Simulation summary

| compound | space group | system | theory | remark | result | experimental value |
|---|---|---|---|---|---|---|
| CoTiO3 | R-3 | - | r2SCAN meta-GGA | - | largest local magnetic moment (spin contribution) 2.512 Bohr magnetons | ordered moment = 3.08 μB (for Co, at 1.5 K, by neutron diffraction, on a powder) |
| Nb4AsP3 | Pmm2, No. 25 | Si_As, 1/4 substitution | DFT (PBE) | - | ΔE_sub 0.8 eV | - |
| Ag3In | P-6m2 | - | PET-MAD-S 1.6 (machine-learned potential) | - | atomic volume 19 Å3/atom | Ag3In (Pm-3m): volume = 17.79 Å³/atom (diffraction) |
| white tin (Sn) | - | (110) face, thickness t = 10.3 Å | LDA (VWN) | - | computed electronic band gap 0.0 eV | bulk Sn (I41/amd): band gap = 0 eV (a metal, no gap) |
| NbN (niobium nitride) | Fm-3m, No. 225 | - | DFT (PBE) | - | atomic volume 11 Å3/atom | volume = 10.57 Å³/atom (diffraction) |
| InGaNSb | R3m, No. 160 | - | DFT (PBEsol) | - | heat of formation 0.1 eV/atom | - |
| ZB InP(110) slab | - | thickness t = 16.6 Å | DFT (PBE) | doubtful: it includes the strain energy of another functional's geometry | surface energy γ 0.6 J/m^2 | surface energy = 0.86 J/m² ((110) face, fracture surface energy) |
| Ta2NbSi6 (tantalum niobium silicide) | C222, No. 21 | (001) face, thickness t = 13.2 Å | DFT (PBEsol) | doubtful: it includes the strain energy of another functional's geometry | surface energy γ 2.7 J/m^2 | - |